PBE+D3(BJ) gives ordered BiSBr0.5Cl0.5 (Pmn2_1) an atomic volume of 26 Å^3/atom.

SevenNet-l3i5 (machine-learned potential) predicts that HfZrTiN3 (Imm2) has an atomic volume of 11 Å^3/atom.

BLYP predicts that ordered Mg0.75Zn0.25SiN2 (P1) has an atomic volume of 11 Å^3/atom.

PET-OMat-S (machine-learned potential) gives Nb2WO8 (Cmmm) an atomic volume of 12 Å^3/atom.

r2SCAN predicts that cubic K2AgSbCl6 has an atomic volume of 30 Å^3/atom.

PET-OMat-S (machine-learned potential) predicts that GaSn (P6_3/mmc) has an atomic volume of 25 Å^3/atom.

PET-OMat-S (machine-learned potential) gives TiMoSi2 (Pmn2_1) an atomic volume of 15 Å^3/atom.

PBEsol gives tetragonal WO3 (P4/ncc) an atomic volume of 14 Å^3/atom. As measured, it has a volume of 13.74 Å³/atom (diffraction).